Computed values

AlSb [#216]; DFT (PBEsol) (remark: without LO-TO splitting); maximum zone-center phonon frequency (no LO-TO splitting) 312 cm^-1; vs observed: highest zone-centre phonon = 319 cm⁻¹ (infrared reststrahlen reflectivity)